Formula  Symmetry  System  Theory  Average volume per atom [Å3/atom]  observed
Nb₂ZnC  P6₃/mmc  -  DFT (r2SCAN)  14.5  -
Ag2C  Fm-3m  -  PET-OMAD-S (machine-learned potential)  14.0  -
Ba3SnS4  Pmm2  at 2 GPa  PET-OMAD-S (machine-learned potential)  27.9  -
wurtzite boron monophosphide  P6₃mc  +1% biaxial strain in the (10-10) plane  PET-OMAD-S+D3(BJ) (machine-learned potential)  11.5  unstrained BP (F-43m): volume 11.77 Å³/atom (diffraction)
gupeiite (triiron silicide)  -  -2.4% uniaxial strain along [001]  DFT-PBEsol  10.5  unstrained Fe3Si (Fm-3m): volume 11.24 Å³/atom (diffraction)
BaSF  C2/m  -  hybrid DFT (HSE06)  22.9  volume 22.68 Å³/atom (293 K, diffraction)
Cd₄ZnGa  P4/mmm  -  HSE12+SOC  20.5  -
NiO  R-3m  -0.75% uniaxial strain along [11-20]  SevenNet-l3i5 (machine-learned potential)  9.4  unstrained NiO (Fm-3m): volume 9.12 Å³/atom (diffraction)
CsKSe  R-3m  -  DFT-PBEsol  42.1  -
MnPtNi4  P2/m  -  r2SCAN+rVV10  11.8  -
CsK₂BiF₆  R3  -  SevenNet-l3i5 (machine-learned potential)  22.2  -
La₂InAl  P4/mmm  -  DFT (r2SCAN)  29.4  -
Al₅N₂P₂Sb  R3m  +2.25% uniaxial strain along [11-20]  DFT-PBEsol  17.3  -
Sr2CaZn  P4mm  -  DFT-PBEsol  36.6  -
W₂TiC₂Si  Amm2  -  MACE-MPA-0 (machine-learned potential)  12.4  -
Y3Ir2Cu  P4/mmm  -  DFT (LDA)  19.2  -